Compound	Space group	Theory	Result	measured
ZnHfO3	R3c, no. 161	GGA-PBE	cell parameter a 5.329 angstrom; unit-cell parameter c 14.46 angstrom	-
La2Cu2In	P4/mbm	GGA-PBE	mean atomic volume 24.6 Å³/atom	volume = 24.39 Å³/atom (diffraction)